First-principles data

Q: What does DFT-r2SCAN give for BaSrCo4P8 (P4/mmm)?
A: The volume is 16.8 Å³/atom.

Q: What does DFT (LDA) give for cubic NpB12 (Fm-3m)?
A: The D(E) averaged from about 0.4 eV below to about 0.4 eV above EF is 0.408 states/eV per atom, the spin polarization around the Fermi energy is 41.60 % and the largest single-site spin moment (m_max) is 2.505 Bohr magnetons.

Q: What does DFT-HSE06 give for tetragonal Nb5Si3 (I4/mcm) (uniaxially strained by -1.5% along [100])?
A: The calculated energy band gap is 0.00 eV.
Experiment gives unstrained Nb5Si3 (I4/mcm) a band gap of 0 eV (metallic, no gap).

Task: estimate the MACE-MPA-0 (machine-learned potential) result for Ni2AuAl (P4/mmm).
Answer: C44 92.24 GPa, Poisson's ratio (Voigt–Reuss–Hill average) 0.369, longitudinal wave velocity of the polycrystalline aggregate 4.428 km s⁻¹, shear sound speed (polycrystalline) 2.017 km s⁻¹ and Debye temperature from elastic wave velocities 286.9 K

Q: What does SevenNet-l3i5+D3(BJ) (machine-learned potential) give for trigonal Ga3AlSe2S2 (P3m1) (uniaxially strained by +2.4% along [1-100])?
A: The strain energy per atom is 3.078 meV per atom and the uniaxial stress (+ tensile, − compressive) is 1.784 GPa.

Task: estimate the DFT-HSE06 result for hexagonal BaCaNH (P63mc) (uniaxially strained by +2.4% along [0001]) (remark: doubtful: two programs disagree under PBEsol).
Answer: largest Ba–ligand distance in the first coordination shell 2.731 Å

Task: estimate the PET-OMat-S (machine-learned potential) result for pyrochlore-type In2Si2O7.
Answer: volume 9.9 Å³/atom
As measured, In2Si2O7 (C2/m) has a volume of 11.89 Å³/atom (300 K, diffraction).

Task: estimate the PET-MAD-S 1.6 (machine-learned potential) result for rhombohedral Ga4SnSe8 (R3m).
Answer: volume 23.6 Å³/atom

Task: estimate the PET-OMAD-S (machine-learned potential) result for tetragonal KGaSe2 (I-42d).
Answer: volume 28.3 Å³/atom

Task: estimate the DFT-PBEsol result for orthorhombic KNaBi2Ti4O12 (Amm2) (remark: doubtful: it relaxed to a cell whose proportions differ from the given one's by over 8%).
Answer: calculated lowest direct bandgap 2.378 eV

Task: estimate the HISS result for orthorhombic Fe2PdAl2B2 (Cmmm) ((001) biaxial strain, ε = -2.4%).
Answer: calculated energy band gap 0.00 eV

Q: What does evGW0@r2SCAN give for Mg3ZnCd2S4Se2 (P1)?
A: The calculated lowest direct bandgap is 3.815 eV.

Task: estimate the DFT-HSE06 result for trigonal V2Se3 (P-31c).
Answer: magnetic moment 0.80 Bohr magnetons per atom

Q: What does DFT-PBEsol give for AlGaB4 (Immm)?
A: The volume is 9.0 Å³/atom.

Task: estimate the rVV10 result for monoclinic Zr4FeNiSb2 (Pm).
Answer: formation enthalpy -0.47 eV atom⁻¹

Task: estimate the MACE-MPA-0 (machine-learned potential) result for monoclinic Mo3Te2S2 (C2/m).
Answer: volume 19.6 Å³/atom

Q: What does DFT-HSE06 give for VRe7 (P4/mmm) (on the lattice of VW7)?
A: The D(E) averaged from about 0.2 eV below to about 0.2 eV above EF is 0.625 states/eV per atom, the Voigt–Reuss–Hill shear modulus is 137.9 GPa, the Young's modulus (Voigt–Reuss–Hill average) is 354.3 GPa, the C11 is 462.8 GPa, the C12 is 146.8 GPa and the C13 is 210.4 GPa.

Task: estimate the DFT-r2SCAN result for WFe3 (P4/mmm).
Answer: formation enthalpy 0.10 eV atom⁻¹

Q: What does DFT-r2SCAN give for cubic SrHfGe2O6 (F-43m) (using the SrHfPb2O6 cell parameters)?
A: The calculated energy band gap is 2.16 eV.

Q: What does DFT-r2SCAN give for triclinic Sn4SiCGe4 (P1) ((001) biaxial strain, ε = +1%)?
A: The largest Ge–ligand distance in the first coordination shell is 2.681 Å and the lattice strain perpendicular to the (001) planes is -0.599 %.

Q: What does MS2 give for TiTa2S2Se4 (P3m1)?
A: The calculated energy band gap is 0.00 eV.

Q: What does SevenNet-l3i5 (machine-learned potential) give for orthorhombic Ti2Rh2Co2ZnAl (Fmm2)?
A: The bulk modulus is 181 GPa.

Task: estimate the DFT-PBEsol result for orthorhombic CuCo5 (Cmmm) (remark: doubtful).
Answer: largest single-site spin moment (m_max) 1.640 Bohr magnetons

Q: What does DFT-PBEsol give for cubic Ca3ZnO (Pm-3m) ((110) biaxial strain, ε = -1%)?
A: The D(E) averaged from about 0.2 eV below to about 0.2 eV above EF is 0.681 states/eV per atom, the strain energy per atom is 1.482 meV per atom and the half-trace of the in-plane stress tensor (compression negative) is -1.100 GPa.